Within GGA-PBEsol, Fe<sub>2</sub>Sr<sub>2</sub>OS<sub>2</sub>F<sub>2</sub> [I4/mmm] is found to have a length of lattice vector a of 3.916 angstrom and a lattice parameter c of 17.85 angstrom. Experimentally, Fe2Sr2OS2F2 (I4/mmm) has a = 4.036, c = 17.991 Å (tetragonal layered oxychalcogenide, 300 K, neutron powder diffraction). The (010) surface of GdO2 [C2/m] (3.9 Å film) was studied in HISS, where its E<sub>vac</sub> − E<sub>CBM</sub> equals 1.10 eV. Within rSCAN, Sr4Al2InPbBi8 [Pmm2] (remark: doubtful: it includes the strain energy of another functional's geometry) is found to have a formation energy from the elements of -0.39 eV/atom. Within GGA-PBEsol, Ta2NbGaN [Cmc21] is found to have a bulk modulus K of 235 GPa. the (100) ZnCdO<sub>2</sub> surface [Pna2<sub>1</sub>] (5.9 Å thick film) was studied in optPBE-vdW, where its E<sub>vac</sub> − E<sub>CBM</sub> equals 4.90 eV. Within vdW-DF-cx, CsRbH2Br4 [I422] is found to have a bulk modulus K of 13 GPa. Ni<sub>Al</sub> (6-fold site) in Al<sub>2</sub>SiO<sub>5</sub> [Pnnm] (1/8 substitution) was studied in r²SCAN (remark: doubtful), where its computed largest energy gap near the Fermi level equals 2.681 eV. When undoped Al2SiO5 (andalusite, Pnnm) is measured, the band gap is 9.2 eV (300 K, normal-incidence specular reflectance). Hg<sub>6</sub>CdSeTe<sub>2</sub>S<sub>4</sub> [Cm] was studied in Stillinger-Weber (force field), where its G<sub>VRH</sub> equals 20.68 GPa, its Hill Young's modulus E<sub>H</sub> equals 55.25 GPa, its max. Γ phonon freq. (computed cell) equals 343.1 cm-1, its energy of mixing ΔE<sub>mix</sub> (reference states: CdHg<sub>6</sub>SeTe<sub>6</sub> and CdHg<sub>6</sub>SeS<sub>6</sub>, both in space group Imm2) equals 11.31 meV atom⁻¹, its ν<sub>H</sub> equals 0.336 and its longitudinal wave speed c<sub>L</sub> in a polycrystal equals 3.313 km/s.